Calculated properties

When C12H12N2Te2 (P-1) is measured, the volume is 11.63 Å³/atom (93 K, diffraction). When triclinic C₁₂H₁₂N₂Te₂ (P-1) is calculated with r2SCAN+D3(BJ)-ATM+SOC, the volume is 11.4 Å³ per atom.
When monoclinic BaSb₃ (P2₁/c) (at 2 GPa) is calculated with PET-OMat-S (machine-learned potential), the volume is 34.1 Å³ per atom.
We ran PET-MAD-S 1.6 (machine-learned potential) on trigonal Bi₂P₂Ti₃Zr (P3m1) and found that its volume is 19.5 Å³ per atom.
When orthorhombic MoPt₈Ta (Cmmm) is calculated with HSE06, the volume is 15.3 Å³ per atom.
When W3Se4STe (Cm) is calculated with PET-MAD-S 1.6+D3(BJ) (machine-learned potential), the volume is 21.0 Å³ per atom.
When hexagonal IrPY (P-6m2) is calculated with PBEsol, the volume is 18.4 Å³ per atom.
When trigonal CTi₆ (P-31m) is calculated with HISS, the volume is 15.5 Å³ per atom.
We ran PBEsol on rhombohedral Cr₃Mo₃Si₂ (R-3) (at 7.5 GPa) and found that its volume is 12.5 Å³ per atom.
When cubic Co₄ReTi (F-43m) is calculated with r2SCAN, the volume is 12.2 Å³ per atom.
We ran HSE06 on cubic AlH₆LiRb₂ (Fm-3m) and found that its volume is 13.1 Å³ per atom.
We ran GAM on triclinic As₂F₂FeO₈V (P-1) and found that its volume is 13.1 Å³ per atom.
When Fe9O10 (P-1) is calculated with PBEsol (remark: not the ground state), the volume is 9.8 Å³ per atom.
Experiment gives Al2Cu (I4/mcm) a volume of 14.96 Å³/atom (diffraction). When θ-Al₂Cu (I4/mcm) is calculated with PBEsol, the volume is 14.5 Å³ per atom.
We ran PET-OMat-S (machine-learned potential) on tetragonal GeIrV (P-42m) and found that its volume is 16.8 Å³ per atom.
We ran HSE06 on monoclinic HfNi₃P₄PdTi₂ (Pm) and found that its volume is 14.1 Å³ per atom.
When Ca2ZrSnO6 (Pm) is calculated with r2SCAN, the volume is 13.7 Å³ per atom.